- SrInGe in Pnma: r²SCAN lightness (L*) 77, a* (CIELAB colour) 0.00, CIELAB yellow-blue coordinate b* -2, chroma C* 2
- BaO8P2Pa in C2/c: r²SCAN absolute value of the spin moment μS at the Pa site (SOC included) 0.76 Bohr magnetons
- CaCuNiF6 in P42nm: r2SCAN+U dNN(Cu–F) 1.94 Å, dNN(Ni–F) 1.97 Å, dNN(Ca–F) 2.17 Å
- C18H21O6P in P1: r2SCAN+rVV10 modulus of rigidity (G) 5.5 GPa, E-modulus 14.4 GPa, Poisson's ratio σ 0.30, calculated density 1.43 g/cc, B 11.5 GPa, universal elastic anisotropy (AU) 1.3
- Au6Ba2BiGa in C2/m: r²SCAN dNN(Au–Ga) 2.55 Å, dNN(Au–Bi) 2.94 Å, dNN(Ba–Au) 3.38 Å
- SrMnO3 in C2/c: r2SCAN+U shifted to the HSE06 gap zero-frequency electronic refractive index 2.16, ion-clamped dielectric constant 4.65, refractive index n (λ = 589 nm) 2.24, Δn (long-wavelength limit) 0.270, birefringence value (Δn) at λ = 589 nm 0.317, Abbe number Vd 19; vs lab value: SrMnO3 (cubic perovskite, Pm-3m): electronic permittivity = 7.6 (ceramic, 300 K, infrared reflectivity above the phonon frequencies)
- C13H16N2O2 in Cc: r2SCAN+rVV10 mean Bader atomic volume of carbon 9.1 Å³, mean Bader atomic volume of hydrogen 6.1 Å³, mean Bader atomic volume of oxygen 15.9 Å³, mean Bader atomic volume of nitrogen 13.2 Å³
- Li2RhNpO6 in P21/c: HSE calculated direct band gap 1.22 eV
- F6Mn4O in P42/nmc: r2SCAN+U first-order pressure coefficient of the electronic gap 9.4 meV/GPa, calculated volume deformation potential of the band gap aV -1.04 eV, calculated change in the smallest direct energy gap per unit volumetric strain -1.04 eV, d ln μ/d ln V of the magnetic moment μ 0.08, B 110 GPa
- F6NaRb2Rh in Fm-3m: r²SCAN average Bader charge of Rb 0.91 e, average Bader charge of Na 0.91 e, average Bader charge of Rh 1.65 e, average Bader charge of F -0.73 e
- Cu2MnCr3O8 in R-3m: r2SCAN+U O 2p electron count per atom (filled states) 5.0, centre of gravity of the occupied O 2p states with respect to the Fermi energy -4.68 eV
- SiSrZn in P63/mmc: r²SCAN optical absorption per unit volume of a small spherical particle in water between 400 and 700 nm 16 μm²/μm³, optical absorption per unit volume of a small spherical particle in water between 700 and 1350 nm 2.9 μm²/μm³